| formula | symmetry | system | method | remark | volume per atom [A^3/atom] | experiment |
|---|---|---|---|---|---|---|
| rhombohedral ZrNbO4 | R-3m | - | MACE-MPA-0 (machine-learned potential) | - | 11.0 | - |
| VMoN2 | P-6m2 | +1% biaxial strain in the (0001) plane | DFT (LDA) | - | 9.2 | - |
| orthorhombic LuFeAl | Amm2 | - | DFT-PBE | - | 17.2 | - |
| orthorhombic NiCu | Pmmn | (001) biaxial strain, ε = -0.75% | MACE-MPA-0 (machine-learned potential) | - | 11.2 | - |
| tetragonal Cd2SnMgO4 | P4mm | under an applied pressure of 10 GPa | PET-MAD-S 1.6 (machine-learned potential) | - | 12.7 | - |
| rhombohedral Fe2S3 | R-3c | (0001) biaxial strain, ε = -0.8% | CHGNet 0.3.0 (machine-learned potential) | doubtful: it relaxed to a cell whose proportions differ from the given one's by over 8% | 13.8 | - |
| monoclinic ordered Ga0.2In0.8As | Cm | - | DFT-r2SCAN | - | 27.3 | - |
| rock-salt GaAs | - | - | DFT-PBE | - | 19.6 | GaAs (F-43m): volume = 22.59 Å³/atom (diffraction) |
| monoclinic In3BN4 | Pm | - | SevenNet-0 (machine-learned potential) | - | 13.4 | - |
| trigonal ordered CuCl0.75Br0.25 | P3m1 | - | GFN1-xTB (tight binding) | - | 21.7 | - |
| orthorhombic HfZr2O6 | Immm | - | DFT-r2SCAN | - | 10.9 | - |
| orthorhombic Co2NiSi6 | Immm | ε_[001] = +0.5%, uniaxial | MACE-MPA-0 (machine-learned potential) | - | 13.1 | - |
| Zn2SeTe | R3m | +1% uniaxial strain along [0001] | RPBE | - | 29.0 | - |
| tetragonal ordered CdSe0.5Te0.5 | P4/mmm | - | DFT-PBEsol | - | 24.6 | - |
| Co2CuAl3 | C2/m | -2.4% biaxial strain in the (001) plane | EAM (force field) | doubtful: it relaxed to a cell whose proportions differ from the given one's by over 8% | 13.5 | - |
| rhombohedral RuNiGe4 | R-3m | ε_[11-20] = +1%, uniaxial | DFT-PBEsol | - | 16.0 | - |